Simulation summary

When ordered W₀.₅Mo₀.₅SeTe in P3m1 is calculated with rev-vdW-DF2, the unit cell dimension a is 3.418 angstrom, the lattice parameter c is 13.59 angstrom, the crystallographic density Dx is 8.369 g/cm3, the average nearest-neighbour interatomic distance is 2.613 angstrom, the smallest first-neighbour distance of tungsten is 2.562 angstrom and the maximum distance from W to its first-shell neighbors is 2.726 angstrom. We ran PBE+D3 on Au₂CuIn₃Sn₆ in P3m1 (remark: doubtful: it includes the strain energy of another functional's geometry) and found that its ΔHf is 0.0 eV per atom. We ran r²SCAN on Ta2Nb2AsP3 in C2 and found that its theoretical energy gap is 0.0 eV. When Cs₂AuInCl₆ in Pmn2₁ is calculated with PBE, the theoretical energy gap is 0.9 eV. When W2MoCrN4 in P-3m1 (-1% uniaxial strain along [0001]) is calculated with r²SCAN (remark: doubtful: the average over energy may be far from the value at the Fermi level itself, and can even change the other way), the mean density of states in a window of roughly ±0.2 eV centred on EF is 0.431 states/eV per atom. When VFe in Pm-3m is calculated with PBE, the V/N is 12 Å^3/atom. In experiments on VFe (Pm-3m), the volume is 12.32 Å³/atom (diffraction). When PtZnGe₂ in P3̄m1 is calculated with PBE, the lowest Γ-point phonon frequency excluding acoustic modes (imaginary reported as negative) is 47.89 cm-1. When CdSc₂O₄ in I4̄ (at 4 GPa) is calculated with r²SCAN (remark: doubtful), the orientationally averaged effective hole mass (harmonic average) is 3.148 m_0. We ran PBE on a sheet of MnPTe3 (+3% biaxial strain in its plane) and found that its net magnetic moment μ is 0.3 μB per atom. We ran PBE on TiNbSi₄ in Amm2 (-3% biaxial strain in the (001) plane) and found that its maximum distance from Si to its first-shell neighbors is 2.822 angstrom and its out-of-plane strain normal to (001) is 2.514 %. When rock-salt RbCl in Fm-3m (+3% biaxial strain in the (001) plane) is calculated with PBEsol, the crystallographic density Dx is 2.723 g/cm3, the average nearest-neighbour interatomic distance is 3.246 angstrom, the smallest first-neighbour distance of rubidium is 3.246 angstrom, the maximum distance from Rb to its first-shell neighbors is 3.370 angstrom and the out-of-plane strain normal to (001) is -0.797 %. When unstrained RbCl (cubic, Fm-3m) is measured, the density is 2800 kg/m³ (298 K). When rocksalt gadolinium monobismuthide (-1.6% biaxial strain in the (111) plane) is calculated with LDA, the average electron speed at the Fermi level is 7.149 10⁵ m/s and the maximum site-projected spin moment is 7.038 μ_B. When YScInN3 in Imm2 (on the lattice of YScGaN3) is calculated with r²SCAN, the theoretical lowest direct band-gap energy E_dir is 2.154 eV. We ran r²SCAN on Pt₃PdGe₄ in Pm and found that its mean density of states in a window of roughly ±0.2 eV centred on EF is 0.245 states/eV per atom. When β-zinc pyrovanadate in C2/m (-2.4% uniaxial strain along [100]) is calculated with LDA, the energy relative to the unstrained structure is 2.587 meV/atom and the uniaxial stress (+ tensile, − compressive) is -3.130 GPa. When ordered Mg₀.₄Cd₀.₂Zn₀.₄O in Imm2 is calculated with LDA (remark: doubtful: it includes the strain energy of another functional's geometry), the ΔHf is -2.1 eV per atom.